Simulation summary

Within DFT-r2SCAN, Cd$_{7}$ZnSeTe$_{7}$ (R3m, no. 160) (+1% biaxial strain in the (0001) plane) is found to have a calculated E$_{gap}$ of 0.86 eV.

AuCu$_{4}$Ag$_{2}$In$_{2}$ (C2/m, no. 12) was studied in SOGGA, where its calculated E$_{gap}$ equals 0.00 eV.

ZrIr2Co (P4/mmm) (-3.6% biaxial strain in the (100) plane) was studied in DFT-HSE06, where its calculated E$_{gap}$ equals 0.00 eV.

rutile SnO$_{2}$ was studied in B3LYP, where its calculated E$_{gap}$ equals 3.18 eV. Experiment gives it a band gap of 3.6 eV (300 K, optical).